Simulation summary

According to PBE, VTi2Hf2N5 (space group R-3m) (-3% uniaxial strain along [11-20]) has a mean atomic volume of 10 Å^3/atom.
According to LDA, AgNiAu2 (space group F-43m) (remark: doubtful) has a density of electronic states g(E) within roughly 0.2 eV on either side of the Fermi level of 0.453 states/eV per atom.
According to GFN1-xTB (tight binding), r-boron nitride has a computed smallest valence-to-conduction band gap at the same k-point of 4.038 eV. Measurements on BN (hexagonal (h-BN), P63/mmc) find a smallest direct gap of 6.45 eV (film, doped, 300 K, photocurrent excitation spectroscopy).
At the GW (G0W0 from PBE) level, ScInN2 (space group R-3m) (at 8 GPa) shows a computed smallest valence-to-conduction band gap at the same k-point of 3.423 eV.